Computed values

1. Cs2CrF5 (space group P4/mmm): PBEsol ΔH_f -2.81 eV per atom
2. triclinic C34H20F4O2 (space group #2), at a pressure of 6 GPa: rVV10 (remark: doubtful: the cell isn't fully relaxed) mean atomic volume 8.0 Å³/atom; vs lab value: C34H20F4O2 (P-1) at ambient pressure: volume = 10.09 Å³/atom (93 K, diffraction)
3. cubic YAgCuPb (space group #216): MACE-MPA-0 (machine-learned potential) ΔH_f -0.21 eV per atom
4. triclinic C18H10O4 (space group #2): r2SCAN+D3(BJ)-ATM (remark: doubtful) average electron effective mass 1.44 m_0
5. hexagonal Hf3Zr3CoBi2 (space group #189), +1% biaxial strain parallel to (0001): TPSS mean density of states in a window of roughly ±0.2 eV centred on E_F 0.719 states/eV per atom
6. rhombohedral Mg3CoO6 (space group #148): PBEsol spin polarization near E_F -74.18 %, maximum local spin moment 1.403 μ_B
7. cubic PbTe2 (space group #205): SG4 Voigt–Reuss–Hill shear modulus 3.09 GPa, Hill-averaged Young's modulus 8.99 GPa, C11 40.57 GPa, C12 29.38 GPa, C44 2.03 GPa, Voigt-Reuss-Hill Poisson ratio ν_VRH 0.455
8. Lu6CN2 (space group C2/m): LAK mean density of states in a window of roughly ±0.2 eV centred on E_F 0.479 states/eV per atom
9. tetragonal FeSn4 (space group #124), +1.5% biaxial strain parallel to (001): WC calculated E_gap 0.00 eV
10. tetragonal Cs2SnBrI3 (space group #107): HSE06 mean atomic volume 52.1 Å³/atom
11. monoclinic Ag3Cu5 (space group #10): PBEsol calculated E_gap 0.00 eV
12. tetragonal Sc5HfLi4 (space group #123), in the unit cell of Sc5HfCu4: PET-OMat-S (machine-learned potential) Voigt–Reuss–Hill shear modulus 27.50 GPa, Hill-averaged Young's modulus 72.40 GPa, C11 97.21 GPa, C12 50.59 GPa, C13 54.71 GPa, C33 79.09 GPa
13. tetragonal Pt3AgZn2 (space group #123): MS2 mean density of states in a window of roughly ±0.2 eV centred on E_F 0.293 states/eV per atom
14. tetragonal ordered Hf0.5Ti0.5Zr2Si2 (space group #83), -1% biaxial strain parallel to (001): r2SCAN+SOC mean atomic volume 17.9 Å³/atom
15. rhombohedral Ga2S2Te (space group #166): rev-vdW-DF2 bulk modulus K 41 GPa
16. triclinic Co9AgCu2 (space group #2), P-1 ordered phase, 50% dissimilar pairs: HSE06 (remark: doubtful: it includes the strain energy of another functional's geometry) ΔH_f 0.05 eV per atom
17. SiCl4 (space group I-43m), at 1 GPa: r2SCAN+D4 average electron effective mass 0.82 m_0
18. tetragonal Ru2Al3 (space group #139), +0.75% strain applied along the [100] axis: PBEsol calculated E_gap 0.00 eV
19. rhombohedral Co4NiAg3 (space group #166): TM net spin moment 0.94 μB/atom
20. monoclinic Rb2LaInO4 (space group #10), in the unit cell of Rb2LaYO4: HSE06 (remark: doubtful) harmonic mean of the directional hole effective masses 1.603 m_0
21. PdAuIn (space group I4mm), -0.75% uniaxial strain along [001]: PBEsol mean atomic volume 17.2 Å³/atom
22. K2NiCl5 (space group I4mm), on the lattice of Rb2NiCl5: MACE-MPA-0 (machine-learned potential) bulk modulus K 10 GPa
23. cubic CrAu3 (space group #221), -1% biaxial strain parallel to (001): LDA mean density of states in a window of roughly ±0.2 eV centred on E_F 0.514 states/eV per atom, average electron speed at the Fermi level 4.542 10⁵ m/s, spin polarization near E_F 4.17 %, maximum local spin moment 3.723 μ_B, K_u 0.743 MJ/m³, atomic orbital magnetic moment (most magnetic element) -0.015 μ_B
24. rhombohedral Y2IrNi3 (space group #166): PET-OMat-S (machine-learned potential) Voigt–Reuss–Hill shear modulus 54.60 GPa, Hill-averaged Young's modulus 144.0 GPa, C11 206.2 GPa, C12 97.62 GPa, C13 91.01 GPa, C33 222.4 GPa